Computed values

compound, space group, system, functional, remark, result, measured
Pt2MnHf, "P4/mmm, No. 123", -, MS2, -, mean density of states in a window of roughly ±0.2 eV centred on E_F 0.463 states/eV per atom; Fermi-surface average of v_F 4.308 10⁵ m/s; spin polarization ratio near the Fermi energy -92.13 %; maximum atom-resolved spin moment 3.053 Bohr magnetons, -
SrPtPb6, P4/mmm, -, MACE-MPA-0 (machine-learned potential), -, heat of formation -0.2 eV per atom, -
SrBaSTe, "R3m, No. 160", -, GGA-PBEsol, -, elastic stiffness coefficient c13 29.47 GPa; elastic stiffness coefficient c33 63.58 GPa; elastic stiffness coefficient c44 32.58 GPa; Hill-averaged Poisson ratio 0.257; isotropic aggregate V_P 3.887 km s⁻¹; aggregate shear-wave velocity V_S 2.224 km s⁻¹, -
Co3Sn2, P4/mmm, -, optPBE-vdW, -, heat of formation 0.2 eV per atom, "Co3Sn2 (NiAs type, P63/mmc): formation enthalpy = -56.4 kJ/mol, or -0.117 eV/atom (298 K)"
C8H4N2S2, P21/c, at 3 GPa, HSE06+D3, -, theoretical bandgap 3.6 eV, -
lead oxalate, "C2/c, No. 15", -, r2SCAN+rVV10, doubtful, electron effective mass 2.68 mₑ, -
chalcopyrite-type zinc germanium phosphide, -, ε_biax = -1% in the (110) plane, HSE, -, theoretical bandgap 1.9 eV, "unstrained ZnGeP2 (I-42d): band gap = 2.0 eV (single crystal, absorption edge and electroreflectance)"
SnAg2SiTe4, "P1, No. 1", uniaxially strained by +4.5% along [010], GGA-PBEsol, -, cell parameter a 6.918 Å; b 7.346 Å; c-axis length 9.546 Å; crystal density 6.000 g/cm^3; average nearest-neighbour interatomic distance 2.627 Å; min. Te–1NN distance 2.475 Å, -
CoTa5Si2, "P-4m2, No. 115", -, GGA-PBEsol, -, elastic stiffness coefficient c33 450.9 GPa; elastic stiffness coefficient c44 51.81 GPa; Hill-averaged Poisson ratio 0.324; isotropic aggregate V_P 4.897 km s⁻¹; aggregate shear-wave velocity V_S 2.501 km s⁻¹; Debye temperature from elastic wave velocities 335.4 K, -
FeRuSr2O6, "C2/m, No. 12", -, r²SCAN, -, magnetic moment 0.8 Bohr magnetons per atom, -
NbPdSi, Pnma, -1.2% biaxial strain in the (010) plane, GGA-PBEsol, "doubtful: the average over energy may be far from the value at the Fermi level itself, and can even change the other way", mean density of states in a window of roughly ±0.4 eV centred on E_F 0.572 states/eV per atom, -
kesterite Cu2ZnGeSe4, -, -, PET-OMat-S (machine-learned potential), without LO-TO splitting, highest Γ-point phonon frequency 242 cm⁻¹, -
Pd4Pt2TiZr, "P4/mmm, No. 123", -, rev-vdW-DF2, -, heat of formation -0.8 eV per atom, -
indium monotelluride-I, -, ε_biax = -0.8% in the (100) plane, PET-OMat-S (machine-learned potential), -, average volume per atom 34 Å³ per atom, unstrained InTe (Fm-3m): volume = 29.22 Å³/atom (diffraction)
PbTiSr2O6, "R-3, No. 148", -, HSE, -, theoretical bandgap 3.3 eV, -
Ga4AgNi, "P4/mmm, No. 123", "-3% [001] uniaxial strain, lateral dimensions fixed", r²SCAN, -, mean density of states in a window of roughly ±0.2 eV centred on E_F 0.314 states/eV per atom; applied uniaxial stress (σ > 0 for tension) -3.682 GPa, -
W4Se5S3, "Cm, No. 8", -, PET-OMAD-S+D3(BJ) (machine-learned potential), -, average volume per atom 18 Å³ per atom, -
InGdSe2, "R-3m, No. 166", -, MACE-MPA-0 (machine-learned potential), without LO-TO splitting, highest Γ-point phonon frequency 158 cm⁻¹, -
GaCu6, "R-3m, No. 166", -, HSE, -, mean density of states in a window of roughly ±0.2 eV centred on E_F 0.245 states/eV per atom, -
Ir2MnTa, "Pmmm, No. 47", ε_biax = -0.75% in the (001) plane, GGA-PBEsol, not the ground state, magnetic moment 0.0 Bohr magnetons per atom, -
Ca2N2S, "C2/c, No. 15", under 8 GPa pressure, GGA-PBEsol, -, average volume per atom 15 Å³ per atom, -
LuKTe2, "R-3m, No. 166", in the KGdTe2 lattice, r²SCAN, -, compression modulus 25 GPa, -
Zn2Cd5S6Se, "R3m, No. 160", -, PET-OMAD-S (machine-learned potential), without LO-TO splitting, highest Γ-point phonon frequency 325 cm⁻¹, -
InCuSi2O6, "R3, No. 146", -, r²SCAN, -, electron effective mass 0.37 mₑ, -
Sr4Li4As3P, "Pm, No. 6", -, r²SCAN, -, electron effective mass 0.48 mₑ, -
HfCo2Si2, "I4/mmm, No. 139", uniaxially strained by +2% along [110], MVS, -, theoretical bandgap 0.0 eV, -
WReS3Se, "P3m1, No. 156", -, r2SCAN+D3(BJ), -, magnetic moment 0.1 Bohr magnetons per atom, -
Ga2SbPAs2, "P3m1, No. 156", -, r²SCAN, -, theoretical bandgap 0.0 eV, -
Ca2MnBiO6, C2/m, "-2.4% uniaxial strain along [010], other dimensions held", MACE-MPA-0 (machine-learned potential), -, E(ε) − E(0) 5.255 meV per atom; applied uniaxial stress (σ > 0 for tension) -5.505 GPa, -
ZnNiC4N4, "P42/mcm, No. 132", -, ωB97X, -, theoretical minimum direct band gap 10.52 eV, -
MgVN2, R-3m, spins alternating (11-20) planes, r²SCAN, -, average volume per atom 9 Å³ per atom, -
ZnCu2MgO4, "Pmm2, No. 25", -, TASK, -, theoretical bandgap 0.0 eV, -